Calculated properties

GGA-PBEsol run on MgPb2Sn2S5 in Imm2, with the lattice vectors of MgPb2Sn2Se5 (remark: without LO-TO splitting) finished: maximum zone-center phonon frequency (no LO-TO splitting) = 235 cm-1
optPBE-vdW run on Pt2ZrS3Se3 in P3m1, at 2 GPa finished: calculated bandgap energy = 0.00 eV
HSE06 hybrid DFT run on CaTiPt2Sn in I-4m2, with the lattice vectors of CaTiPt2Al finished: lowest zone-centre optic mode frequency (negative when imaginary) = 82.88 cm-1
GGA-PBEsol run on YIrNiP2 in I-4m2 finished: resistivity ρ at 300 K = 56.0 uOhm cm
GW (G0W0@r²SCAN) run on MgHg2ZnTe4 in Pmm2 finished: calculated bandgap energy = 1.20 eV
PET-OMat-S (machine-learned potential) run on Cu2ZnPbSe4 in I-4 finished: lowest zone-centre optic mode frequency (negative when imaginary) = 56.96 cm-1
PET-MAD-S 1.6 (machine-learned potential) run on SnZr3 in I4/mmm finished: lowest zone-centre optic mode frequency (negative when imaginary) = 126.7 cm-1
GGA-PBEsol run on LiYPtSi in F-43m finished: formation energy per atom = -0.85 eV per atom
PET-OMAD-S (machine-learned potential) run on NbW3 in Immm finished: V/N = 16.1 Å^3/atom
HSE06+D3(BJ) run on Bi2S2Te in C2/m finished: V/N = 27.2 Å^3/atom
HSE06 hybrid DFT run on Zn2BC2 in I4/mmm finished: elastic tensor component C33 = 419.7 GPa, elastic tensor component C44 = 34.85 GPa, ν_H = 0.392, longitudinal acoustic velocity (polycrystalline average) = 5.845 km/s, aggregate shear-wave velocity V_S = 2.463 km/s, Θ_D (elastic) = 376.2 K
rMS-RPBEl run on Ti4AgZn in P4/mmm finished: average DOS within approximately ±0.2 eV of the Fermi level = 0.661 states/eV per atom
GGA-PBEsol run on HfPt in P4/nmm finished: average DOS within approximately ±0.4 eV of the Fermi level = 0.801 states/eV per atom
optB88-vdW run on NiAs-type barium oxide in P63/mmc (remark: doubtful: the result may have an error that comes from the set-up or the analysis) finished: lowest zone-centre optic mode frequency (negative when imaginary) = 49.96 cm-1
PET-MAD-S 1.6+D3(BJ) (machine-learned potential) run on HfRuI6 in P-31m, -0.75% biaxial strain parallel to (0001) (remark: without LO-TO splitting) finished: maximum zone-center phonon frequency (no LO-TO splitting) = 198 cm-1
GGA-PBEsol run on YInO3 in Pna21 (remark: without LO-TO splitting) finished: maximum zone-center phonon frequency (no LO-TO splitting) = 575 cm-1; vs experiment: YInO3 (P63cm): highest zone-centre phonon 611 cm⁻¹ (powder, 295 K, Raman)
SCAN run on SrMg2As2 in I4/mmm finished: m_e* = 0.27 mₑ
SevenNet-0 (machine-learned potential) run on HfRhNiSn in F-43m finished: formation energy per atom = -0.63 eV per atom
GGA-PBEsol run on NiAs-type magnesium selenide, +0.75% biaxial strain parallel to (0001) finished: V/N = 20.5 Å^3/atom
r2SCAN meta-GGA run on Au2Al3 in P-3m1 finished: formation energy per atom = -0.37 eV per atom
GGA-PBEsol run on K2LiAlH6 in Fm-3m finished: calculated bandgap energy = 2.33 eV
PET-OMat-S (machine-learned potential) run on MgAgAs-type ScAuSn, -3% uniaxial deformation along [001] finished: energy relative to the unstrained structure = 4.983 meV/atom, stress along the uniaxial loading direction (positive for tension) = -2.387 GPa
evGW@r²SCAN run on cadmium sulfide (CdS) in P3221 finished: calculated bandgap energy = 1.96 eV; vs experiment: CdS (phase not stated): band gap 2.4 eV (bulk crystal)
GGA-PBEsol run on calcium metaantimonate (CaSb2O6) in C2/m, with the lattice vectors of CaV2O6 finished: low-frequency dielectric constant = 10.7